Computed values

Q: What does r²SCAN give for Ta3VO10 (space group Amm2) (+0.8% (001) biaxial strain)?
A: The average volume per atom is 16.4 A^3/atom.

Q: What does MACE-MPA-0+D3(BJ) (machine-learned potential) give for MgLu2O4 (space group I4/mmm) (external pressure of 1.5 GPa)?
A: The average volume per atom is 11.1 A^3/atom.

Task: estimate the SevenNet-0 (machine-learned potential) result for BaPbTi2O6 (space group Amm2).
Answer: average volume per atom 13.3 A^3/atom

Task: estimate the PET-OMAD-S (machine-learned potential) result for In3V3N8 (space group Pm) (+2.4% biaxial strain in the (001) plane).
Answer: average volume per atom 14.7 A^3/atom

Q: What does CHGNet 0.3.0 (machine-learned potential) give for MgCd2S2Se (space group P3m1) (external pressure of 2 GPa)?
A: The average volume per atom is 25.4 A^3/atom.

Task: estimate the PET-OMat-S (machine-learned potential) result for Mg2LaNi9 (space group R-3m).
Answer: average volume per atom 13.6 A^3/atom

Task: estimate the r2SCAN+rVV10 result for ordered Ta0.2Nb0.8N (space group R-3m) (external pressure of 16 GPa).
Answer: average volume per atom 10.4 A^3/atom

Q: What does PBE+U give for Sr3FeGe5O14 (space group C2)?
A: The average volume per atom is 13.9 A^3/atom.

Task: estimate the MACE-MPA-0 (machine-learned potential) result for WSnS4 (space group Cmmm) (remark: doubtful: it relaxed to a cell whose proportions differ from the given one's by over 8%).
Answer: average volume per atom 22.0 A^3/atom

Task: estimate the GGA-PBEsol result for ordered BaZr0.5Ti0.5O3 (space group P4/mmm).
Answer: average volume per atom 13.6 A^3/atom

Q: What does GGA-PBE give for MgMnSSe (space group Pmm2) (remark: not the ground state)?
A: The average volume per atom is 24.3 A^3/atom.

Task: estimate the GGA-PBEsol result for PtLi3Sn4 (space group P2/m).
Answer: average volume per atom 21.3 A^3/atom

Q: What does LDA give for SnSi2Ge3 (space group I-4m2) (-1.5% (001) biaxial strain)?
A: The average volume per atom is 22.6 A^3/atom.

Task: estimate the GGA-PBE result for TaVO5 (space group I4mm).
Answer: average volume per atom 17.4 A^3/atom
In experiments on TaVO5 (Pnma), the volume is 16.19 Å³/atom (diffraction).

Q: What does GGA-PBE give for Mo2ZrN3 (space group P63/mmc)?
A: The average volume per atom is 10.7 A^3/atom.

Task: estimate the RPBE result for BaCa2PbSe (space group P4/mmm).
Answer: average volume per atom 40.1 A^3/atom